Computed values

formula	space group	case	functional	remark	result	experimental value
orthorhombic Co2VTiSi2	No. 31	-1.5% isotropic strain within the (001) plane	GGA-PBE	-	density of states within about 0.4 eV of the Fermi level 0.799 states/eV per atom; energy relative to the unstrained cell 6.075 meV/atom; mean in-plane stress, positive in tension -5.323 GPa	-
cubic TaKO3	-	+2% isotropic strain within the (001) plane	GGA-PBE	without LO-TO splitting	highest zone-center phonon 507 cm-1	unstrained TaKO3 (Pm-3m): highest zone-centre phonon 546 cm⁻¹ (single crystal, 300 K, hyper-Raman scattering)